DFT results

formula & symmetry & system & functional & remark & result & experiment \\
\hline
perovskite MgGeO3 & - & - & rigid-ion Morse (force field) & - & volume 9 Å³/atom & MgGeO3 (C2/c): volume = 10.88 Å³/atom (293 K, diffraction) \\
RuAl2 (100) & I4/mmm, No. 139 & 12.5 Å thick film & RPBE & - & work function 3.9 eV & - \\
Mn4Cu (10-11) & R-3m, No. 166 & 6.4 Å thick film & r2SCAN & doubtful & work function 4.4 eV & - \\
CdI2-type HfS2 & - & isolated sheet, number of layers: 3 & LDA & - & ionization energy 6.4 eV & - \\
CsO & Immm, No. 71 & - & r2SCAN & - & lattice constant a 4.338 Å; lattice constant b 6.451 Å; lattice constant c 7.556 Å & a = 4.322, b = 6.43, c = 7.517 Å (diffraction, on the paper's own axes) \\
ScBi2FeO6 & R3, No. 146 & neutral bismuth vacancy defect (v_{Bi}) (site 2 of 2), 30-atom cell, μ_i = μ_i(pure element) & PBE & - & defect formation energy 3.7 eV & - \\
GaAlS3 & R3c, No. 161 & - & PBE & - & hole mass (harmonic mean over directions) 0.632 m_e & - \\
Bi2Sb2STe5 & Pm, No. 6 & - & PET-OMAD-S+D3(BJ) (machine-learned potential) & - & energy of formation -0.2 eV/atom & - \\
IrRhPt6 & P-6m2 & neutral Pt vacancy (site 1 of 2), 24-atom cell, from the pure elements & PBEsol & - & defect formation energy 1.0 eV & - \\
ε-Fe3N & - & nitrogen-site boron (B_{N}), 25% B-doped & PBE & - & lattice constant a 4.680 Å; lattice constant c 4.318 Å; mean distance from the doped site to its 6 nearest neighbours 1.974 Å; change in volume per atom 1.163 % & - \\
Li & Fm-3m & - & PBE+D3(BJ) & - & volume 18 Å³/atom & volume = 21.35 Å³/atom (diffraction) \\
LiHS & Pmc21 & P substituting for S (site 1 of 2), 1 in 8 & PBEsol & - & net spin moment of the cell 1 μB; largest spin moment on one atom 0.283 μB & - \\
Fe2CoAu & Pmmm, No. 47 & - & EAM (force field) & without LO-TO splitting & top optical phonon 244 cm-1 & - \\
CdZn2Te3 (11-20) & P3m1, No. 156 & 6.7 Å thick film & CHGNet 0.3.0 (machine-learned potential) & - & surface energy 0.1 J/m2 & - \\
Zr5Al2C3 & C2/m, No. 12 & neutral aluminum vacancy defect (v_{Al}), supercell of 30 atoms & PBEsol & - & density of states within about 0.4 eV of the Fermi level 0.426 states/eV per atom & - \\
Y2Sc2InN5 & C2/m & - & PET-MAD-S 1.6+D3(BJ) (machine-learned potential) & without LO-TO splitting & top optical phonon 602 cm-1 & - \\
Ti2PtNiSi2 (010) & P21/m, No. 11 & 5.6 Å thick film & PBE & - & work function 4.4 eV & - \\
CdCl2-type CoCl2 & - & isolated sheet, 1L & rVV10 & - & net moment 1.0 μB/atom & - \\
MoRuGe2 (100) & P21, No. 4 & 4.9 Å thick film & PBEsol & - & work function 4.4 eV & - \\
TaMoN2 (11-20) & P3m1, No. 156 & 9.2 Å thick film & PBE & - & work function 3.6 eV & - \\
CdZn5O6 & P3m1, No. 156 & neutral native zinc interstitial (Zn_{i}), 36-atom cell, μ_i = μ_i(pure element) & MACE-MPA-0 (machine-learned potential) & - & defect formation energy 1.7 eV & - \\
ZrTa2C3 (100) & P21/m, No. 11 & 11.1 Å thick film & PBEsol & - & density of states within about 0.2 eV of the Fermi level 0.325 states/eV per atom & - \\
bcc Fe (001) & Im-3m, No. 229 & 9.9 Å thick film & PW91 & doubtful: it includes the strain energy of another functional's geometry & surface energy 2.6 J/m2 & Fe (bcc, Im-3m): mean surface energy = 2.1 J/m² \\
ordered Cd0.5Hg0.5Te (11-20) & R3m, No. 160 & 4.7 Å thick film & HSE06 & - & calculated smallest direct gap 2.284 eV & - \\